Simulation summary

We ran rSCAN on ZnCdLi2P2 in R3m and found that its theoretical band-gap energy is 1.5 eV. When ordered InSb0.5As0.5 in P-4m2 (on the lattice of Ga2SbAs) is calculated with r2SCAN0, the theoretical band-gap energy is 1.7 eV. When InSb0.5As0.5 (alloy, zinc blende, F-43m) is measured, the band gap is 0.11 eV (film, 5 K, magneto-infrared transmission). When Ag2Ba2PAs in P-6m2 is calculated with HSE06, the theoretical band-gap energy is 0.7 eV. We ran r2SCAN on ordered Hf0.5Ti0.5O2 in P4/nbm (started as Pban) and found that its theoretical band-gap energy is 3.5 eV. Experimentally, Hf0.5Ti0.5O2 (orthorhombic, Pbcn) has an optical gap of 3.42 eV (film, annealed, indirect allowed transition, XPS Hf:Ti 0.38:0.62, optical absorption).